Simulation summary

| compound | space group | system | experiment | theory | remark | result |
|---|---|---|---|---|---|---|
| rhombohedral Mg₂Pb₅S₄Se₃ | R3m | neutral sulfur vacancy (VS) (site 3 of 4), 42-atom host supercell, chemical potentials taken from the elemental phases | - | PET-OMAD-S (machine-learned potential) | - | formation energy 2.0 eV |
| orthorhombic Ba₃ZrTi₂O₉ | Amm2 | neutral oxygen vacancy (VO) (next to 2 Ti), 30-atom host supercell, chemical potentials taken from the elemental phases | - | r²SCAN+rVV10 | - | formation energy 6.4 eV |
| AuCu₂In₄ | - | slab cut parallel to the (100) plane, thickness ≈ 11 Å, indices referred to the ordered cell, Cd substituted for the outermost In | - | vdW-DF2 | - | D(E) averaged from about 0.2 eV below to about 0.2 eV above EF 0.421 states/eV per atom |
| SiC | R3m | - | SiC (P3m1): volume 10.34 Å³/atom (diffraction) | rVV10 | - | volume 14 Å3/atom |
| tetragonal HfPd₉Sn₂ | P4/mmm | arsenic-for-tin substitution (AsSn), 1 in every 4 substituted | - | vdW-DF2 | doubtful: it includes the strain energy of another functional's geometry | substitutional energy 1.3 eV |
| tetragonal ZrTa₄C₅ | I4/mmm | - | - | r²SCAN+SOC | - | D(E) averaged from about 0.2 eV below to about 0.2 eV above EF 0.291 states/eV per atom |
| (010)-oriented monoclinic Ti₃V₂C₅ surface | C2/m | 8.4-Å-thick slab | - | HSE06 | - | workfunction 4.2 eV |
| PdAuSnSb | - | (11-20) film, about 8 Å thick, with Si for the outermost Sn | - | r2SCAN | - | D(E) averaged from about 0.2 eV below to about 0.2 eV above EF 0.370 states/eV per atom |